Simulation summary

Formula & Symmetry & Functional & V/N [Å^3/atom] & experimental value \\
\hline
C9H10NO12Tb & P-1, no. 2 & r²SCAN+rVV10 & 10 & - \\
C3H2K2O5 & P21/c & r²SCAN+rVV10 & 13 & volume = 13.12 Å³/atom (295 K, diffraction) \\
La6CoPdPt2 & R3, no. 146 & r2SCAN meta-GGA & 30 & - \\
α-BiI & C2/m & r²SCAN+rVV10 & 40 & volume = 39.31 Å³/atom (diffraction) \\
Li4SiSe4 & Cmcm, no. 63 & r2SCAN meta-GGA & 21 & - \\
Ba5LaSi6 & Pnma, no. 62 & r2SCAN meta-GGA & 32 & - \\
TiVC & Pnma, no. 62 & r2SCAN meta-GGA & 12 & - \\
Ag2Mn2TaS6 & C2/m & r2SCAN meta-GGA & 19 & - \\
TlMgPuO6 & P4_2nm, no. 102 & r2SCAN meta-GGA & 13 & - \\
LiCdScF6 & P-31c & r2SCAN meta-GGA & 13 & - \\
Ce6B2C3Br3 & P2/m, no. 10 & r2SCAN meta-GGA & 22 & volume = 22.21 Å³/atom (diffraction) \\
HfCu8In3 & R3m, no. 160 & r2SCAN meta-GGA & 15 & - \\
Ag2TcF7 & C2/c & r2SCAN meta-GGA & 14 & - \\
NaCa2ScBr8 & P2/m, no. 10 & r²SCAN+rVV10 & 30 & - \\
Tl4Pm3ErS8 & R-3m, no. 166 & r²SCAN+rVV10 & 27 & - \\
CaRh6Se8 & R-3, no. 148 & r2SCAN meta-GGA & 20 & - \\
Rb2AgCrCl6 & P-3m1, no. 164 & r²SCAN+U+rVV10 & 27 & - \\
ordered Hf0.5Zr0.5Ag2 & P4/mmm, no. 123 & r2SCAN meta-GGA & 19 & - \\
V2MoRh & Cmcm, no. 63 & r2SCAN meta-GGA & 14 & - \\
Na2Pd3Pb2 & R-3m, no. 166 & r2SCAN meta-GGA & 20 & - \\
TaMnFe4 & F-43m, no. 216 & r2SCAN meta-GGA & 13 & - \\
TiPdIn & P6_3/mmc, no. 194 & r2SCAN meta-GGA & 17 & - \\
Cs2AgPdBr5 & P4/mmm, no. 123 & r²SCAN+rVV10 & 33 & - \\
La4MgNi & F-43m, no. 216 & r2SCAN meta-GGA & 30 & - \\
TlU2O6 & Imma, no. 74 & r²SCAN+U & 20 & - \\
La3Rh2B2P3 & I4/mmm, no. 139 & r2SCAN meta-GGA & 20 & - \\
Sr2PtBiN & P4/mmm & r²SCAN+rVV10 & 25 & - \\
Ag3TeS3Br & R3m, no. 160 & r²SCAN+rVV10 & 25 & - \\
CuAlSe2 & P42/m & r²SCAN+rVV10 & 25 & CuAlSe2 (I-42d): volume = 21.54 Å³/atom (diffraction) \\
Rb2NaCu2F7 & I4/mmm & r²SCAN+U & 15 & - \\
MgGa12 & Im-3 & r2SCAN meta-GGA & 18 & - \\
Li3IrH4 & Cmcm, no. 63 & r2SCAN meta-GGA & 9 & - \\